Task: estimate the PBEsol result for Cd4ZnS3Se2 (R3m).
Answer: bulk modulus K 59 GPa

Task: estimate the PET-MAD-S 1.6 (machine-learned potential) result for NaScAg2As2 (P-62m).
Answer: bulk modulus K 61 GPa

Q: What does PBEsol give for Co2PtNiAl4 (P4/mmm)?
A: The bulk modulus K is 191 GPa.

Q: What does PBEsol give for TiCo (P4/mmm)?
A: The bulk modulus K is 181 GPa.
When TiCo (Pm-3m) is measured, the bulk modulus is 154 GPa.

Task: estimate the PET-MAD-S 1.6 (machine-learned potential) result for Cd2Al4Se5S3 (Cm).
Answer: bulk modulus K 78 GPa

Task: estimate the PET-OMat-S (machine-learned potential) result for EuSrAsI (R3m).
Answer: bulk modulus K 26 GPa

Q: What does MACE-MPA-0 (machine-learned potential) give for Fe3Co3NiPd2 (P31m)?
A: The bulk modulus K is 166 GPa.

Task: estimate the PBEsol result for Ge3Sn3N8 (C2).
Answer: bulk modulus K 112 GPa

Task: estimate the PET-OMAD-S (machine-learned potential) result for Bi4Se4IBr3 (Pm).
Answer: bulk modulus K 14 GPa

Task: estimate the PET-OMat-S (machine-learned potential) result for Ni2CuAl (Pmm2).
Answer: bulk modulus K 161 GPa

Task: estimate the SevenNet-l3i5 (machine-learned potential) result for Sc4O3Se2S (C2).
Answer: bulk modulus K 97 GPa

Task: estimate the SevenNet-0 (machine-learned potential) result for Hf4Ni4Pb3Si (P-43m).
Answer: bulk modulus K 139 GPa

Q: What does PET-OMat-S (machine-learned potential) give for GaBP2 (P3m1)?
A: The bulk modulus K is 102 GPa.

Q: What does PBE give for NbN (I41md)?
A: The bulk modulus K is 313 GPa.
In the lab, NbN (hexagonal epsilon-NbN, P63/mmc) shows a bulk modulus of 373.3 GPa (ceramic, 300 K, ultrasonic interferometry).

Q: What does SevenNet-0 (machine-learned potential) give for LuSc3Ga2Al2O12 (R3)?
A: The bulk modulus K is 169 GPa.

Task: estimate the PET-MAD-S 1.6 (machine-learned potential) result for SnGeSeTe (R3m).
Answer: bulk modulus K 27 GPa